## Ti2MoAl5 in P4/mmm
PET-OMAD-S (machine-learned potential) results
formation energy: -0.31 eV/atom

## tetragonal BeZnS2 (beryllium zinc sulfide) in P-4m2
PET-OMAD-S (machine-learned potential) results
formation energy: -0.95 eV/atom

## NaTaAs2 in R-3m
r2SCAN results
formation energy: -0.53 eV/atom

## B2 RuTi
r2SCAN results
formation energy: -0.85 eV/atom
measured: formation enthalpy -154 kJ/mol (calorimetry)

## anatase-type stannic oxide
MACE-MPA-0 (machine-learned potential) results
formation energy: -1.75 eV/atom
measured: SnO2 (tetragonal, P42/mnm): formation enthalpy -580.7 kJ/mol (298 K)

## trigonal Cu2ZnO3 (copper zinc oxide) in P-3m1
SevenNet-l3i5 (machine-learned potential) results
formation energy: -0.67 eV/atom

## ilmenite-type MgGeO3 in R-3
BLYP+D3(BJ) results
formation energy: -2.30 eV/atom
measured: MgGeO3 (phase not stated): formation enthalpy -1208.3 kJ/mol (298 K)

## Au2AgSn in P-6m2
MACE-MPA-0 (machine-learned potential) results
formation energy: -0.03 eV/atom

## Ru2Al3 in I4/mmm
r2SCAN results
formation energy: -0.77 eV/atom

## Ru2GeHf in P4/mmm
r2SCAN results
formation energy: -0.56 eV/atom

## tetragonal Al2AsGaP2 in I-4m2
PET-MAD-S 1.6 (machine-learned potential) results
formation energy: -0.62 eV/atom

## cubic ordered Mg2Sn0.25Si0.75 in Pm-3m
PBEsol results
formation energy: -0.16 eV/atom

## trigonal cadmium metaphosphate (CdP2O6) in P-31m
PBEsol results
formation energy: -1.97 eV/atom

## tetragonal intermetallic TiTa2Ru3 in P4/mmm
PBE results
remark: doubtful: it includes the strain energy of another functional's geometry
formation energy: -0.44 eV/atom

## Ta2GeSi3 in P4mm
PET-MAD-S 1.6 (machine-learned potential) results
formation energy: -0.29 eV/atom

## hexagonal intermetallic CuRu3 in P-6m2
MACE-MPA-0 (machine-learned potential) results
formation energy: 0.15 eV/atom

## LiAsCl6 in R-3
LDA results
formation energy: -1.19 eV/atom

## trigonal B2GaP3 in P3m1
PBEsol results
formation energy: -0.20 eV/atom

## CInTi2 MAX phase
r2SCAN results
formation energy: -0.83 eV/atom

## tetragonal CdSnSe2 (cadmium tin selenide) in P-4m2
WC results
formation energy: -0.29 eV/atom

## CsCl-type RhY
PBEsol results
formation energy: -0.81 eV/atom
measured: formation enthalpy -152 kJ/mol (298 K, high temperature calorimetry)

## tetragonal NbWC (niobium tungsten carbide) in P4/nmm
r2SCAN+SOC results
formation energy: -0.42 eV/atom

## cubic intermetallic CuMgPdSn in F-43m
PET-OMAD-S (machine-learned potential) results
formation energy: -0.40 eV/atom

## B6Sb5As in Cm
PET-OMAD-S (machine-learned potential) results
formation energy: 0.32 eV/atom